How well do first-principles methods describe Pb4(BO3)2(SO4) (P21/c)?

Density
- calculated, r2SCAN: 6.91 g/cm³
- experiment: 7 g/cm³ (monoclinic, X-ray density)

Volume
- calculated, SCAN: 14.61 Å³/atom
- calculated, optB86b-vdW: 14.67 Å³/atom
- calculated, r2SCAN: 14.73 Å³/atom
- calculated, r2SCAN+rVV10: 14.35 Å³/atom
- calculated, B3LYP: 15.78 Å³/atom
- calculated, r2SCAN+D3: 14.47 Å³/atom
- calculated, revTPSS: 14.87 Å³/atom
- calculated, LDA: 13.88 Å³/atom
- calculated, optB88-vdW: 14.82 Å³/atom
- calculated, PBE: 15.58 Å³/atom
- calculated, HSE06: 15.05 Å³/atom
- calculated, PBEsol: 14.59 Å³/atom
- calculated, PBE+D3: 14.9 Å³/atom
- calculated, PBE0: 15.08 Å³/atom
- experiment: 14.55 Å³/atom (294 K, diffraction)

Band gap
- calculated, LAK: 3.44 eV
- calculated, r2SCAN, corrected for spin-orbit coupling: 3.23 eV
- calculated, rev-vdW-DF2: 2.95 eV
- calculated, PBE0: 4.94 eV
- calculated, BEEF-vdW: 3.10 eV
- calculated, B3LYP, on the r2SCAN structure: 4.66 eV
- calculated, G0W0@HSE06, on the r2SCAN structure: 5.36 eV
- calculated, PBEsol: 2.96 eV
- calculated, vdW-DF2: 2.82 eV
- calculated, G0W0@r2SCAN, plus r2SCAN's shift by spin-orbit coupling, on the r2SCAN structure: 4.76 eV
- calculated, PBE: 3.01 eV
- calculated, r2SCAN: 3.49 eV
- calculated, DD-r2SCANH with spin-orbit coupling, on the r2SCAN structure: 4.95 eV
- calculated, HSE06: 4.21 eV
- experiment: 4.03 eV (monoclinic)